Q: What does LDA give for double perovskite Ba₂MoO₆Zn?
A: The cell volume per atom is 12.7 Å³/atom.

Task: estimate the PET-OMat-S (machine-learned potential) result for PuGa (Pm-3m).
Answer: cell volume per atom 22.7 Å³/atom

In the lab, C6H3F3 (C2/c) at ambient pressure shows a volume of 11.65 Å³/atom (233 K, diffraction).
Task: estimate the HSE06+D3(BJ) result for C₆H₃F₃ (C2/c, #15) (3 GPa).
Answer: cell volume per atom 9.3 Å³/atom

Task: estimate the MACE-MPA-0 (machine-learned potential) result for CsGd₄Rb₃Te₈ (R3̄m, #166).
Answer: cell volume per atom 39.7 Å³/atom

As measured, unstrained Al (Fm-3m) has a volume of 16.41 Å³/atom (diffraction).
Task: estimate the LDA result for hcp Al (P63/mmc) (-1.6% uniaxial strain along [0001]) (remark: doubtful: the k-mesh, or the interpolation on it, may be too coarse).
Answer: cell volume per atom 15.7 Å³/atom

Task: estimate the HSEsol+SOC result for Rb3ClBr2 (P-3m1).
Answer: cell volume per atom 38.3 Å³/atom

Measurements on O2Te (Pbca) at ambient pressure find a volume of 15.36 Å³/atom (diffraction).
Task: estimate the HSE06+D3 result for beta-O₂Te (Pbca, #61) (8 GPa).
Answer: cell volume per atom 13.3 Å³/atom

Q: What does r2SCAN give for CaO₆Sn₂Sr (Pmn2₁, #31)?
A: The cell volume per atom is 12.9 Å³/atom.

Task: estimate the PBEsol result for BaGeLi₂O₄ (I4̄2m, #121).
Answer: cell volume per atom 12.8 Å³/atom

As measured, unstrained AlAs (F-43m) has a volume of 22.67 Å³/atom (diffraction).
Q: What does AM05 give for B8 AlAs (under biaxial strain of +1% in the (0001) plane)?
A: The cell volume per atom is 18.2 Å³/atom.

In experiments on unstrained O2Si (C2/c), the volume is 12.67 Å³/atom (298 K, diffraction).
Task: estimate the SevenNet-0 (machine-learned potential) result for moganite (O₂Si) (C2/c, #15) (-1.5% uniaxial deformation along [100]).
Answer: cell volume per atom 13.7 Å³/atom

Q: What does r2SCAN give for UV₂ (Fd3̄m, #227) (+1.5% uniaxial deformation along [001])?
A: The cell volume per atom is 16.1 Å³/atom.

Q: What does PBEsol give for CrB-type ScSi (4 GPa)?
A: The cell volume per atom is 17.1 Å³/atom.

Task: estimate the r2SCAN+D3(BJ) result for C2H3HgClN (P21/m).
Answer: cell volume per atom 13.0 Å³/atom

Task: estimate the r2SCAN result for AlAsGa₃Sb₃ (P3m1, #156) (under biaxial strain of -1% in the (0001) plane).
Answer: cell volume per atom 27.1 Å³/atom

Task: estimate the SevenNet-0+D3(BJ) (machine-learned potential) result for F₂O₆P₂Zr (P3̄m1, #164).
Answer: cell volume per atom 13.7 Å³/atom

Q: What does PBEsol give for Hf3Pt5 (Pbam)?
A: The cell volume per atom is 17.1 Å³/atom.

Task: estimate the BLYP result for GaHf₄S₈ (F4̄3m, #216).
Answer: cell volume per atom 24.6 Å³/atom

Task: estimate the r2SCAN+rVV10 result for AgNi₃SbSn₂ (Cm, #8) (under biaxial strain of -1.5% in the (100) plane).
Answer: cell volume per atom 16.8 Å³/atom

Q: What does PBEsol give for Pt2Pb3 (P-3m1)?
A: The cell volume per atom is 23.7 Å³/atom.

Task: estimate the WC result for AgAl₂AsSe₂ (I4̄m2, #119).
Answer: cell volume per atom 24.2 Å³/atom

Q: What does PBEsol give for AuF₆Mn (R3̄, #148)?
A: The cell volume per atom is 13.0 Å³/atom.

Task: estimate the r2SCAN result for BaPb₄Sr (P2/m, #10).
Answer: cell volume per atom 36.6 Å³/atom

Task: estimate the r2SCAN result for Al₂CoHf₂Ir₂Ni (P4̄m2, #115).
Answer: cell volume per atom 14.8 Å³/atom

Q: What does PBEsol give for BeHg₂SeTe₂ (Cm, #8)?
A: The cell volume per atom is 28.3 Å³/atom.

Task: estimate the optPBE-vdW result for Fe₂InY₂ (Cmmm, #65) (under biaxial strain of +0.8% in the (010) plane).
Answer: cell volume per atom 21.2 Å³/atom

Q: What does rev-vdW-DF2 give for BrH₃Sn (Pmn2₁, #31)?
A: The cell volume per atom is 19.3 Å³/atom.

Q: What does PBEsol give for Be₃Ge₄MgP₈ (C2, #5)?
A: The cell volume per atom is 18.4 Å³/atom.

Task: estimate the r2SCAN+D3(BJ) result for Hf3Te2 (I4/mmm) (-1.2% biaxial strain in the (001) plane).
Answer: cell volume per atom 24.2 Å³/atom

Q: What does HISS give for AsC₂Mn₄Ni (P6̄m2, #187) (remark: doubtful)?
A: The cell volume per atom is 13.2 Å³/atom.

Q: What does r2SCAN give for LaCuPb (P63mc) (+1.5% biaxial strain in the (10-10) plane)?
A: The cell volume per atom is 25.9 Å³/atom.

Task: estimate the PBE+U result for Gd₃In₂Pd₆Sn₃ (Pmmn, #59).
Answer: cell volume per atom 21.2 Å³/atom